First-principles data

DFT (PBE) run on ZrSSe, sheet, +0.5% biaxial strain in its plane (remark: doubtful) finished: E_vac − E_CBM = 5.20 eV
DFT (PBEsol) run on NiPt (No. 187) finished: magnetic moment per atom = 0.51 μB/atom [experimental value: NiPt (disordered, Fm-3m): saturation moment per atom = 0.25 μB (disordered, vibrating sample magnetometer)]
rVV10 run on InAl2P3 (P3m1) (remark: doubtful) finished: DOS within ~0.2 eV of EF = 0.351 states/eV per atom
PBE+D3(BJ) run on In2SbBi (No. 99), (110)-plane biaxial strain: +1.2% finished: volume = 28.9 Å³/atom
DFT (PBE) run on SnO2 (P3221) (remark: without LO-TO splitting) finished: ω_max(Γ) = 753 cm-1 [experimental value: SnO2 (rutile, P42/mnm): highest zone-centre phonon = 777 cm⁻¹ (single crystal, B2g mode)]
DFT (LDA) run on ScHfCu2 (No. 123), uniaxially strained by +1% along [100] finished: volume = 15.7 Å³/atom
MACE-MPA-0+D3(BJ) (machine-learned potential) run on zirconium chloride (ZrCl4) (No. 13), uniaxially strained by -4.5% along [010] finished: volume = 27.7 Å³/atom [experimental value: unstrained ZrCl4 (P2/c): volume = 27.82 Å³/atom (diffraction)]
HSE06@PBE run on cotunnite-type SrH2 (Pnma) finished: calculated smallest direct gap = 4.957 eV
DFT (LDA) run on orthorhombic palladium monosilicide finished: volume = 14.3 Å³/atom [experimental value: volume = 14.51 Å³/atom (diffraction)]
vdW-DF run on La2YTi3O9 (No. 164), at a pressure of 6 GPa finished: DOS within ~0.4 eV of EF = 0.418 states/eV per atom
MACE-MPA-0+D3(BJ) (machine-learned potential) run on trigonal Se (P3221), -2.4% biaxial strain in the (0001) plane (remark: doubtful: it relaxed to a cell whose proportions differ from the given one's by over 8%) finished: strain energy = 2.377 meV per atom, mean in-plane normal stress in the tension-positive convention = -0.548 GPa
DFT (PBEsol) run on ordered CdS0.2Te0.8 (No. 160) (remark: doubtful: it includes the strain energy of another functional's geometry) finished: formation energy from the elements = -0.38 eV/atom
MACE-MPA-0 (machine-learned potential) run on Hf2ZrSiO8 (No. 160) finished: formation energy from the elements = -3.13 eV/atom
DFT (PBEsol) run on ilmenite cadmium metatitanate (No. 148), (0001)-plane biaxial strain: -2% finished: calculated smallest direct gap = 3.024 eV [experimental value: CdTiO3 (R-3): band gap = 4.03 eV (film, 174.85 nm, UV-Vis transmission)]
WC run on Pt2CuHg (No. 225) finished: DOS within ~0.2 eV of EF = 0.255 states/eV per atom, average vF = 7.739 10⁵ m/s
SevenNet-0+D3(BJ) (machine-learned potential) run on SbTaF8 (No. 10) finished: Hill shear modulus = 15.64 GPa, VRH Young's modulus = 38.87 GPa, ν_VRH = 0.242